In the lab, unstrained BN (F-43m) shows a volume of 5.91 Å³/atom (diffraction). Calculations on w-BN (+2% isotropic strain within the (10-10) plane) with GFN1-xTB (tight binding) yield a cell volume per atom of 6.1 Å³ per atom.
Calculations on Ge3C in P3m1 with DFT-PBE yield an average DOS within approximately ±0.2 eV of the Fermi level of 0.151 states/eV per atom.